Crystal; Space group; Case; lab value; Method; Remark; Result
cubic Li₃Zn; Fm3̄m, #225; -; -; vdW-DF2; -; "elastic stiffness constant C44 16.88 GPa; Poisson's ratio (Voigt–Reuss–Hill average) 0.352"
tetragonal CaLiBi; P4/nmm, #129; -; -; PET-OMat-S (machine-learned potential); -; "elastic stiffness constant C44 25.36 GPa; Poisson's ratio (Voigt–Reuss–Hill average) 0.203; speed of sound (longitudinal, polycrystalline) 3.423 km/s; transverse acoustic velocity vT in polycrystalline form 2.090 km/s; Debye temperature (elastic) 229.3 K"
KGaF4; I-4m2; -; -; PET-MAD-S 1.6+D3(BJ) (machine-learned potential); -; elastic stiffness constant C44 17.95 GPa
trigonal SnGe₂S₃; P3m1, #156; -; -; DFT (PBEsol); -; elastic stiffness constant C44 42.66 GPa
cubic Pd; Fm3̄m, #225; -; C44 71.2 GPa (0 K, adiabatic), Poisson's ratio 0.393 (polycrystal, static optical interferometry), longitudinal speed of sound 4.68 km/s, transverse speed of sound 1900 m/s (fcc), Debye temperature 274 K (low-temperature value); DFT (PBE); -; "elastic stiffness constant C44 67.24 GPa; Poisson's ratio (Voigt–Reuss–Hill average) 0.378; speed of sound (longitudinal, polycrystalline) 4.490 km/s; transverse acoustic velocity vT in polycrystalline form 1.987 km/s; Debye temperature (elastic) 268.8 K"
α-W; -; -; C44 160.7 GPa (single crystal, 298 K), Poisson's ratio 0.28 (wire), longitudinal speed of sound 5320 m/s (293 K), transverse speed of sound 2.86 km/s (298 K), Debye temperature 388 K (calorimetric); rSCAN; -; "elastic stiffness constant C44 143.9 GPa; Poisson's ratio (Voigt–Reuss–Hill average) 0.296; speed of sound (longitudinal, polycrystalline) 5.265 km/s; transverse acoustic velocity vT in polycrystalline form 2.835 km/s; Debye temperature (elastic) 376.4 K"
Mg4ZnO5; I4/m; -; -; rigid-ion Morse (force field); -; "elastic stiffness constant C44 108.5 GPa; Poisson's ratio (Voigt–Reuss–Hill average) 0.251; speed of sound (longitudinal, polycrystalline) 8.519 km/s; transverse acoustic velocity vT in polycrystalline form 4.915 km/s; Debye temperature (elastic) 769.0 K"
tetragonal In₄GaBi₅; I4̄m2, #119; -; -; PET-OMAD-S (machine-learned potential); -; "elastic stiffness constant C44 20.04 GPa; Poisson's ratio (Voigt–Reuss–Hill average) 0.326; speed of sound (longitudinal, polycrystalline) 2.783 km/s; transverse acoustic velocity vT in polycrystalline form 1.413 km/s; Debye temperature (elastic) 141.9 K"
tetragonal NiFeCo; I4mm, #107; -; NiFeCo (alloy, Fm-3m): Poisson's ratio 0.34 (isotropic average from single-crystal sound velocities); MACE-MPA-0 (machine-learned potential); -; "elastic stiffness constant C44 106.4 GPa; Poisson's ratio (Voigt–Reuss–Hill average) 0.317; speed of sound (longitudinal, polycrystalline) 5.619 km/s; transverse acoustic velocity vT in polycrystalline form 2.906 km/s; Debye temperature (elastic) 431.9 K"
trigonal Hf₃S₄Se₂; P3̄m1, #164; -; -; PBE+D3(BJ); -; "elastic stiffness constant C44 12.41 GPa; Poisson's ratio (Voigt–Reuss–Hill average) 0.209"
rhombohedral TaNb₂VN₄; R3m, #160; -; -; PET-OMat-S (machine-learned potential); -; "elastic stiffness constant C44 112.0 GPa; Poisson's ratio (Voigt–Reuss–Hill average) 0.358; speed of sound (longitudinal, polycrystalline) 6.234 km/s; transverse acoustic velocity vT in polycrystalline form 2.931 km/s; Debye temperature (elastic) 447.7 K"
HfNiGe; F-43m; -; -; DFT (PBE); -; "elastic stiffness constant C44 85.52 GPa; Poisson's ratio (Voigt–Reuss–Hill average) 0.260; speed of sound (longitudinal, polycrystalline) 4.979 km/s; transverse acoustic velocity vT in polycrystalline form 2.837 km/s; Debye temperature (elastic) 366.1 K"
trigonal Sn₂GeS₃; P3̄m1, #164; -; -; DFT (PBE); doubtful; "elastic stiffness constant C44 49.98 GPa; Poisson's ratio (Voigt–Reuss–Hill average) 0.244; speed of sound (longitudinal, polycrystalline) 4.635 km/s; transverse acoustic velocity vT in polycrystalline form 2.698 km/s; Debye temperature (elastic) 312.1 K"
tetragonal NbTaC₂; P4/mmm, #123; -; -; SevenNet-l3i5 (machine-learned potential); -; elastic stiffness constant C44 117.5 GPa
tetragonal Li₂SbNbO₆; P4/m, #83; -; -; SevenNet-l3i5 (machine-learned potential); -; elastic stiffness constant C44 66.17 GPa
RuCoPtSi6; I4mm; -; -; MACE-MPA-0 (machine-learned potential); -; elastic stiffness constant C44 47.24 GPa
rhombohedral GaAlSb₂; R3m, #160; -; Al0.5Ga0.5Sb (alloy, F-43m): Knoop hardness 335 kgf/mm² (polycrystal); PET-OMat-S (machine-learned potential); -; "elastic stiffness constant C44 26.05 GPa; Poisson's ratio (Voigt–Reuss–Hill average) 0.246; Vickers hardness HV from an empirical formula 4.440 GPa; speed of sound (longitudinal, polycrystalline) 4.314 km/s; transverse acoustic velocity vT in polycrystalline form 2.505 km/s; Debye temperature (elastic) 265.9 K"
trigonal Hg₄Se₃Te; P3m1, #156; -; -; SevenNet-0 (machine-learned potential); -; "elastic stiffness constant C44 7.43 GPa; Poisson's ratio (Voigt–Reuss–Hill average) 0.411; speed of sound (longitudinal, polycrystalline) 2.560 km/s; transverse acoustic velocity vT in polycrystalline form 0.997 km/s; Debye temperature (elastic) 105.6 K"
body-centered cubic Mo; -; -; C44 110 GPa (bcc), Poisson's ratio 0.32 (bcc, 298 K), longitudinal speed of sound 6.286 km/s (sample density 10.09 g/cm3), transverse speed of sound 3510 m/s, Debye temperature 380 K (bcc, mean value); r2SCAN meta-GGA; -; "elastic stiffness constant C44 104.7 GPa; Poisson's ratio (Voigt–Reuss–Hill average) 0.302; speed of sound (longitudinal, polycrystalline) 6.591 km/s; transverse acoustic velocity vT in polycrystalline form 3.510 km/s; Debye temperature (elastic) 466.4 K"
rhombohedral InAlO₃; R32, #155; -; -; MACE-MPA-0+D3(BJ) (machine-learned potential); -; "elastic stiffness constant C44 84.22 GPa; Poisson's ratio (Voigt–Reuss–Hill average) 0.300; speed of sound (longitudinal, polycrystalline) 7.283 km/s; transverse acoustic velocity vT in polycrystalline form 3.892 km/s; Debye temperature (elastic) 588.3 K"
cubic Co; Fd3̄m, #227; -; "Co (P63/mmc): Poisson's ratio 0.31 (polycrystal, 295 K), longitudinal speed of sound 5.732 km/s, transverse speed of sound 3.1 km/s (293 K); Co (phase not stated): ordered moment 1.71 μB (for Co, spin moment, 3d plus 4s, neutron diffraction), Debye temperature 445 K (limit as T approaches 0 K)"; r2SCAN meta-GGA; -; "elastic stiffness constant C44 114.5 GPa; max. atomic spin moment ms 2.018 μ_B; Poisson's ratio (Voigt–Reuss–Hill average) 0.300; speed of sound (longitudinal, polycrystalline) 6.176 km/s; transverse acoustic velocity vT in polycrystalline form 3.303 km/s; Debye temperature (elastic) 489.9 K"
rhombohedral ZrTi₂Cr₂N₅; R3m, #160; -; -; PET-OMat-S (machine-learned potential); -; elastic stiffness constant C44 159.4 GPa
trigonal TiSiC₂; P3m1, #156; -; -; PET-OMat-S+D3(BJ) (machine-learned potential); -; "elastic stiffness constant C44 42.70 GPa; Poisson's ratio (Voigt–Reuss–Hill average) 0.317; speed of sound (longitudinal, polycrystalline) 8.926 km/s; transverse acoustic velocity vT in polycrystalline form 4.621 km/s; Debye temperature (elastic) 680.8 K"
cubic Fe; Im3̄m, #229; bcc starting configuration; C44 118 GPa (cubic, single crystal, 298 K, adiabatic), ordered moment 2.2 μB (for Fe, polarized neutron diffraction); DFT-LDA; -; "elastic stiffness constant C44 153.4 GPa; max. atomic spin moment ms 1.917 μ_B"
ZrTi6N7; R-3m; -; -; PET-OMAD-S (machine-learned potential); -; "elastic stiffness constant C44 195.8 GPa; Poisson's ratio (Voigt–Reuss–Hill average) 0.253; speed of sound (longitudinal, polycrystalline) 9.040 km/s; transverse acoustic velocity vT in polycrystalline form 5.195 km/s; Debye temperature (elastic) 807.5 K"
hexagonal WTaCo₆; P6̄m2, #187; -; -; MACE-MPA-0 (machine-learned potential); -; elastic stiffness constant C44 90.22 GPa
rhombohedral LuAl₃O₆; R3, #146; -; -; MACE-MPA-0 (machine-learned potential); -; "elastic stiffness constant C44 98.55 GPa; Poisson's ratio (Voigt–Reuss–Hill average) 0.276; speed of sound (longitudinal, polycrystalline) 7.389 km/s; transverse acoustic velocity vT in polycrystalline form 4.109 km/s; Debye temperature (elastic) 637.7 K"
hexagonal KI; P6₃/mmc, #194; at 1 gigapascals; -; PET-MAD-S 1.6 (machine-learned potential); -; elastic stiffness constant C44 12.99 GPa
trigonal Sn₂Si; P3m1, #156; -; -; GFN1-xTB (tight binding); -; "elastic stiffness constant C44 17.87 GPa; Poisson's ratio (Voigt–Reuss–Hill average) 0.360; Vickers hardness HV from an empirical formula 2.792 GPa; speed of sound (longitudinal, polycrystalline) 4.129 km/s; transverse acoustic velocity vT in polycrystalline form 1.930 km/s; Debye temperature (elastic) 209.1 K"
tetragonal ZnHgSTe; P4/mmm, #123; -; -; MACE-MPA-0 (machine-learned potential); -; elastic stiffness constant C44 21.53 GPa
rhombohedral V₃S₂; R32, #155; -; -; PET-OMat-S (machine-learned potential); -; "elastic stiffness constant C44 65.99 GPa; Poisson's ratio (Voigt–Reuss–Hill average) 0.340; speed of sound (longitudinal, polycrystalline) 6.341 km/s; transverse acoustic velocity vT in polycrystalline form 3.122 km/s; Debye temperature (elastic) 429.2 K"
rhombohedral Ga₄AlN₅; R3m, #160; -; -; PET-MAD-S 1.6 (machine-learned potential); -; "elastic stiffness constant C44 98.71 GPa; Poisson's ratio (Voigt–Reuss–Hill average) 0.252; Vickers hardness HV from an empirical formula 17.34 GPa; speed of sound (longitudinal, polycrystalline) 7.876 km/s; transverse acoustic velocity vT in polycrystalline form 4.537 km/s; Debye temperature (elastic) 670.6 K"